Compound; Symmetry; Case; Method; Calculated E_g [eV]; experiment
SrZrO2Te; P4mm; -; DD-r2SCANH; 2.29; -
HfZr4Cu; P4/mmm; on the lattice of HfZr4Ag; v2-sregTM; 0.00; -
CaCu2Sn; R-3m; -; LDA; 0.00; -
Mg4CdZnO6; P-3m1; -0.8% uniaxial strain along [0001]; HSE06; 3.93; -
Hf3S5Te; R3; -; rVV10; 0.76; -
HfAlS; P4/nmm; -; HSEsol+SOC; 0.00; -
platinum monosilicide (PtSi); Pm-3m; on the lattice of RuSi; r2SCAN; 0.00; unstrained PtSi (B31, Pnma): band gap = 0 eV (a metal, no gap)
NbMoSe3Te; P3m1; -; rSCAN; 0.00; -
WIr; Cmmm; -; WC; 0.00; -
La3NOSe2; C2/m; -; LDA; 1.69; -
Hf2TiTe3H6; Cm; -; HISS+SOC; 0.54; -
Lu3CuO6; P-1; +2% uniaxial strain along [100]; PBEsol; 0.42; -
mercury titanate (HgTiO3); R-3; -; HSE06; 3.01; -
La2Zn2AsSbO2; P4mm; +0.8% biaxial strain in the (001) plane; r2SCANh; 1.00; -
Mo2VRh; P4/mmm; -; rVV10; 0.00; -
YAgS2; P2/m; -; GW (G0W0 from HSE06); 3.42; -
InAlSb2; Pmm2; -; B1WC; 1.20; -
TaMnCoGa; F-43m; -; PBEsol; 0.00; -
ScBiSb2Se2Te4; Pm; +1% biaxial strain in the (010) plane; DD-RSH-CAM; 0.94; -
Ni2STe; P-4m2; on the lattice of Cu2STe; r2SCAN-L; 0.00; -
Nb5Pd; Cmmm; -; LDA; 0.00; -
ZrAuZn4; P6/mmm; +0.8% biaxial strain in the (11-20) plane; HSE06; 0.00; -
SnSi3; R-3m; -1.5% biaxial strain in the (0001) plane; HSE06; 0.53; -
YAg2Zn2; I4/mmm; +2.4% biaxial strain in the (110) plane, other dimensions held; r2SCAN-L; 0.00; -
chromium(IV) oxide (CrO2); Fm-3m; on the lattice of WO2; r2SCAN+SOC; 0.00; -
In4AlP5; Imm2; on the lattice of In4AlAs5; LDA; 0.19; Al0.2In0.8P (P63mc): band gap = 1.8 eV (nanostructure, 300 K, broad cathodoluminescence peak assigned to the shell)
SrSnO3; Cmcm; -; HSE06; 4.19; SrSnO3 (orthorhombic, Pnma): optical gap = 3.88 eV (powder, UV-Vis reflectance)
Al2Ga2As3Sb; Amm2; -; HSE03; 0.93; -
SrAu2O4; I41/a; on the lattice of BaAu2O4; HSE06; 3.06; -
silver tetrachloroaurate (AgAuCl4); C2/c; +1% biaxial strain in the (001) plane; HSE06+D3(BJ); 1.98; -
NaTlCu2Te2; P-3m1; -; rSCAN; 0.60; -
Ba2AgP; R-3m; -; HSE06; 1.19; -